In5N4As (space group Imm2) / SG4 / volume 17.4 Å³/atom
Ge2Sn4SiC (space group Amm2), +0.8% uniaxial strain along [100] / DFT (PBEsol) / volume 24.9 Å³/atom
NaSnN (space group P6_3mc) / rev-vdW-DF2 / volume 17.7 Å³/atom [experimental value: volume = 17.44 Å³/atom (220 K, diffraction)]
BaNb2O6 (space group Pbam) / PET-OMat-S+D3(BJ) (machine-learned potential) / volume 14.3 Å³/atom [experimental value: BaNb2O6 (P21/c): volume = 13.86 Å³/atom (diffraction)]
chalcopyrite CuGaTe2, [110] axis strained uniaxially by -3% / hybrid DFT (HSE06) / volume 27.2 Å³/atom
Pt2Te (space group P6_3/mmc) / MACE-MPA-0 (machine-learned potential) / volume 19.6 Å³/atom
CaSnO3 (space group R3c) / PBEsol0 / volume 12.3 Å³/atom [experimental value: CaSnO3 (Pm-3m): volume = 10.97 Å³/atom (diffraction)]
GeSi3 (space group R3m), -1.6% biaxial strain in the (0001) plane / DFT (r2SCAN) / volume 20.2 Å³/atom